DFT results

Formula  Symmetry  Case  Theory  Remark  Result  measured
ordered Cd0.8Hg0.2S  I-4m2  -  PBEsol  -  V/N 24.8 Å³/atom  -
LaVO4  I4_1/a  at 1.5 gigapascals  SCAN  -  calculated bandgap energy 3.55 eV  LaVO4 (monoclinic monazite, P21/c) at ambient pressure: band gap 3.5 eV (powder)
TaAu  P4/mmm  with the lattice vectors of TaPt  LDA  without LO-TO splitting  highest optical phonon frequency at Γ 188 cm^-1  -
Zr4V4SiGe3  I4mm  -  PET-MAD-S 1.6 (machine-learned potential)  -  elastic stiffness constant C44 83.47 GPa; Voigt-Reuss-Hill Poisson ratio ν_VRH 0.332; longitudinal sound velocity v_l (polycrystalline) 5.507 km/s; S-wave velocity of the polycrystalline material 2.763 km/s; θ_D from elastic constants 360.1 K  -
MgCd4Se2Te3  I-4m2  -  r²SCAN  -  V/N 32.0 Å³/atom  -
ScZrAl  P4/nmm  -  SevenNet-l3i5 (machine-learned potential)  -  heat of formation -0.33 eV per atom  -
Cd3Mg3S2Se4  P3m1  -  r²SCAN  -  V/N 26.4 Å³/atom  -
AlZr3Ti2  P4/mmm  -  r²SCAN  -  DOS within ~0.2 eV of E_F 1.247 states/eV per atom; direction-averaged Drude plasma frequency 4.170 eV; intraband plasma energy for polarisation parallel to the basal plane 4.547 eV; intraband plasma energy for polarisation parallel to the c axis 3.291 eV; product of resistivity and electron mean free path, averaged over directions 9.631 10⁻¹⁶ Ω m²; ρλ perpendicular to the c-axis 7.967 10⁻¹⁶ Ω m²  -
Pt2CoAl3  P4/mmm  +1.5% uniaxial strain along [110], other dimensions held  PBEsol  without LO-TO splitting  highest optical phonon frequency at Γ 340 cm^-1  -
MgY3N  Pm-3m  -  rMGGAC  doubtful: the average over energy may be far from the value at the Fermi level itself, and can even change the other way  DOS within ~0.2 eV of E_F 0.856 states/eV per atom  -
In5AlP6  P3m1  -  GFN1-xTB (tight binding)  -  minimum optical phonon frequency ω_min at the Γ point (imaginary modes negative) 30.84 cm^-1  -
Ba3BeN2S  P4/mmm  -  PBEsol  -  heat of formation -1.01 eV per atom  -